Simulation summary

r2SCAN run on NaLiScF5 in Cmc21 finished: average volume per atom = 13.9 Å³/atom
r2SCAN run on CSm3Sn in Pm-3m, cubic finished: average volume per atom = 25.3 Å³/atom
PBE run on zirconium dioxide in P2_1/m, monoclinic finished: net magnetization = 0.00 μB/atom
r²SCAN+U run on Mn3Na5O8 in P1, triclinic finished: mass density = 4.08 g/cm³, ΔE vs. competing phases = 56 meV/atom
HSE06 run on AgBaFTe in P4/nmm, tetragonal finished: theoretical direct band gap = 2.44 eV
r²SCAN+rVV10 run on CuInLa2Se5 in Cmc2_1, orthorhombic finished: average volume per atom = 24.1 Å³/atom; vs expt.: CuInLa2Se5 (Pnma): volume = 24.26 Å³/atom (295 K, diffraction)
r²SCAN+rVV10 run on matlockite-type strontium fluorobromide in P4/nmm, tetragonal finished: K0 = 48 GPa; vs expt.: bulk modulus = 51 GPa
r2SCAN run on BeIrLu in P-6m2, hexagonal finished: average volume per atom = 16.7 Å³/atom